Calculated properties

compound	symmetry	system	functional	calculated smallest direct gap [eV]	observed
tetragonal LiCd<sub>2</sub>AlO<sub>4</sub>	I-42m, #121	same cell size and shape as LiZn<sub>2</sub>AlO<sub>4</sub>	DD-r²SCANH	4.281	-
orthorhombic In<sub>3</sub>PAs<sub>2</sub>	Imm2, #44	-	hybrid DFT (HSE06)	0.688	In3PAs2 (alloy, F-43m): band gap = 0.7 eV (0 K, transmission edge and photoluminescence)